- CuV2S4 (Fd-3m): revTPSS longitudinal acoustic velocity (v$_L$) 5.82 km s⁻¹, transverse sound velocity 2.78 km s⁻¹, Debye temperature (Θ$_D$) 364 K
- Co2SiO4 (Pnma): PBE+U longitudinal acoustic velocity (v$_L$) 6.59 km s⁻¹, transverse sound velocity 3.36 km s⁻¹, Debye temperature (Θ$_D$) 500 K [experimental value: longitudinal speed of sound = 7 km/s (300 K, isotropic average from elastic moduli), transverse speed of sound = 3.63 km/s (olivine, 298 K, Hill average from measured single-crystal elastic constants, resonance), Debye temperature = 551 K (olivine, 298 K, from elastic constants, from Hill average of measured single-crystal elastic constants, resonance)]
- B6P (R-3m): AM05 longitudinal acoustic velocity (v$_L$) 13.2 km s⁻¹, transverse sound velocity 8.52 km s⁻¹, Debye temperature (Θ$_D$) 1356 K [experimental value: Debye temperature = 1160 K (boron carbide type, from elastic constants, sound velocities)]
- epsilon-FeSi (P213): revPBE+D3 longitudinal acoustic velocity (v$_L$) 8.43 km s⁻¹, transverse sound velocity 5.02 km s⁻¹, Debye temperature (Θ$_D$) 756 K [experimental value: Debye temperature = 680 K (single crystal, from elastic constants, from measured low-temperature elastic constants)]
- C15 Zn$_2$Hf: r2SCAN+D3 longitudinal acoustic velocity (v$_L$) 4.67 km s⁻¹, transverse sound velocity 2.74 km s⁻¹, Debye temperature (Θ$_D$) 360 K [experimental value: Debye temperature = 289 K (calorimetric, low-temperature thermal measurement)]
- AlB2-type CrB$_2$: DFT (PBE) longitudinal acoustic velocity (v$_L$) 9.83 km s⁻¹, transverse sound velocity 6.00 km s⁻¹, Debye temperature (Θ$_D$) 992 K [experimental value: Debye temperature = 690 K (calorimetric, low temperature, acoustic modes only convention, low-temperature heat capacity)]
- haydeeite (Cu$_3$MgO$_6$H$_6$Cl$_2$): r2SCAN+rVV10 longitudinal acoustic velocity (v$_L$) 5.16 km s⁻¹, transverse sound velocity 2.92 km s⁻¹, Debye temperature (Θ$_D$) 435 K
- rock-salt KI: AM05 longitudinal acoustic velocity (v$_L$) 2.39 km s⁻¹, transverse sound velocity 1.35 km s⁻¹, Debye temperature (Θ$_D$) 123 K [experimental value: longitudinal speed of sound = 2.623 km/s, transverse speed of sound = 1.387 km/s (rock salt, single crystal, 298 K, Hill average of single-crystal constants, ultrasonic pulse), Debye temperature = 131 K (NaCl structure, 298 K, from elastic constants)]
- chalcopyrite AgGaS2 (I-42d): SCAN longitudinal acoustic velocity (v$_L$) 4.53 km s⁻¹, transverse sound velocity 2.07 km s⁻¹, Debye temperature (Θ$_D$) 247 K [experimental value: Debye temperature = 255 K (single crystal)]
- YLF (YLiF$_4$): vdW-DF3-opt2 longitudinal acoustic velocity (v$_L$) 5.64 km s⁻¹, transverse sound velocity 2.82 km s⁻¹, Debye temperature (Θ$_D$) 407 K
- Cu$_3$Ba$_2$O$_4$Cl$_2$ (I4/mmm): optB86b-vdW longitudinal acoustic velocity (v$_L$) 4.22 km s⁻¹, transverse sound velocity 2.19 km s⁻¹, Debye temperature (Θ$_D$) 253 K
- cubic perovskite TaKO$_3$: rev-vdW-DF2 longitudinal acoustic velocity (v$_L$) 7.28 km s⁻¹, transverse sound velocity 4.29 km s⁻¹, Debye temperature (Θ$_D$) 599 K [experimental value: Debye temperature = 311 K (single crystal)]